First-principles data

cubic SnAg₂ (#225) by DFT (PBE) → ΔH_f 0.1 eV/atom
hexagonal WTaN₂ (#187) by DFT-LDA → ΔH_f -1.0 eV/atom
tetragonal PtCu₂W (#123) by r2SCAN meta-GGA → ΔH_f 0.3 eV/atom
tetragonal Ru₃Cu (#123) by DFT (PBE) → ΔH_f 0.2 eV/atom
hexagonal Cu₃Ni (#187) by DFT (PBEsol) → ΔH_f 0.0 eV/atom
trigonal ZrHf₂C₃ (#164) by DFT (PBEsol) → ΔH_f -1.0 eV/atom
tetragonal BPSe₄ (#82) by r2SCAN meta-GGA (remark: doubtful: it includes the strain energy of another functional's geometry) → ΔH_f -0.1 eV/atom
NbWAlC (P63mc) by WC → ΔH_f -0.3 eV/atom
tetragonal B₂NP (#115) by DFT (PBEsol) → ΔH_f -0.4 eV/atom
Pt2In3 (P-3m1) by PET-OMAD-S (machine-learned potential) → ΔH_f -0.5 eV/atom
hexagonal Ga₂CS (#194) by r2SCAN meta-GGA → ΔH_f 0.2 eV/atom
B2 TiRu (Pm-3m) by r2SCAN meta-GGA → ΔH_f -0.8 eV/atom; vs experiment: formation enthalpy -154 kJ/mol (calorimetry)
B1 ZrC by PET-OMat-S (machine-learned potential) → ΔH_f -0.9 eV/atom; vs experiment: formation enthalpy -44.1 kcal/mol (298 K)
trigonal Cd₂SSe (#156) by PET-OMAD-S (machine-learned potential) → ΔH_f -0.6 eV/atom
L12 Sn₃La by r2SCAN meta-GGA → ΔH_f -0.6 eV/atom; vs experiment: formation enthalpy -253 kJ/mol (AuCu3 type, 298 K, calorimetry)
rock-salt HfB (Fm-3m) by DFT (PBE) → ΔH_f -0.4 eV/atom; vs experiment: HfB (phase not stated): formation enthalpy -47 kcal/mol (298 K)
rocksalt BaS (#225) by DFT (PBEsol) → ΔH_f -2.1 eV/atom; vs experiment: formation enthalpy -460 kJ/mol (298 K)
trigonal Al₃AgCo (#156) by PET-OMat-S (machine-learned potential) → ΔH_f -0.3 eV/atom
trigonal CuGa (#156) by PET-OMAD-S (machine-learned potential) → ΔH_f 0.0 eV/atom
Hf₂CSn MAX phase (#194) by PET-OMat-S (machine-learned potential) → ΔH_f -0.8 eV/atom
HfTaC2 (P4/nmm), 2 + 2 superlattice by DFT (PBE) → ΔH_f -0.8 eV/atom
Ru3Ag (P4/mmm) by MACE-MPA-0 (machine-learned potential) → ΔH_f 0.4 eV/atom
Nb₂CS MAX phase by DFT (PBE) (remark: doubtful: it includes the strain energy of another functional's geometry) → ΔH_f -0.9 eV/atom
tetragonal TiSb₂ (#140) by SevenNet-l3i5 (machine-learned potential) → ΔH_f -0.4 eV/atom
cubic AlTi₃C (#221) by optB88-vdW → ΔH_f -0.6 eV/atom
Hf2CuAl (Fm-3m) by r2SCAN meta-GGA → ΔH_f -0.2 eV/atom
TaC (P-62m) by r2SCAN meta-GGA → ΔH_f -0.2 eV/atom; vs experiment: TaC (Fm-3m): formation enthalpy -146.5 kJ/mol (298 K)
HfZrCSi (P4/mmm) by DFT (PBEsol) → ΔH_f -0.4 eV/atom
rhombohedral GaAl₂ScN₄ (#166) by AM05 (remark: doubtful: it includes the strain energy of another functional's geometry) → ΔH_f -1.3 eV/atom
rhombohedral VZrC (#160) by r2SCAN meta-GGA → ΔH_f -0.5 eV/atom
cubic Rb₄I₃Br (#221) by PET-OMAD-S (machine-learned potential) → ΔH_f -1.7 eV/atom
trigonal Al₂CaC₂ (#164) by r2SCAN meta-GGA → ΔH_f -0.4 eV/atom